DFT results

Compound & Space group & experimental value & Functional & Calculated energy band gap [eV] \\
\hline
LiY2IrO6 & P21/c & - & hybrid DFT (HSE06) & 1.53 \\
monoclinic barium selenate (BaSeO4) & P21/c & - & hybrid DFT (HSE06) & 6.09 \\
monoclinic lanthanum diselenide (LaSe2) & P21/c & LaSe2 (P21/c): band gap 1.06 eV (film, optical transmission) & hybrid DFT (HSE06) & 0.67 \\
hexagonal Mn3SrGe2 & P63/mmc & - & DFT (r2SCAN) & 0.00 \\
orthorhombic Bi5Ba3 & Fdd2 & - & r2SCAN+rVV10 & 0.00 \\
monoclinic Y5TeS4 & C2/m & - & DFT (r2SCAN) & 0.00 \\
hexagonal GaFeLa3S7 & P63 & - & hybrid DFT (HSE06) & 2.63 \\
orthorhombic Sn2MnTe3 & Pnma & - & r2SCAN+rVV10 & 0.51 \\
rhombohedral PuLiNa2I6 & R3 & - & hybrid DFT (HSE06) & 2.73 \\
orthorhombic Hf2ScCaN4 & Imma & - & hybrid DFT (HSE06) & 0.00 \\
orthorhombic ZnSr2TeS5 & Cmc21 & - & hybrid DFT (HSE06) & 1.05 \\
tetragonal CuNa2CsS2 & I4/mmm & - & hybrid DFT (HSE06) & 3.29 \\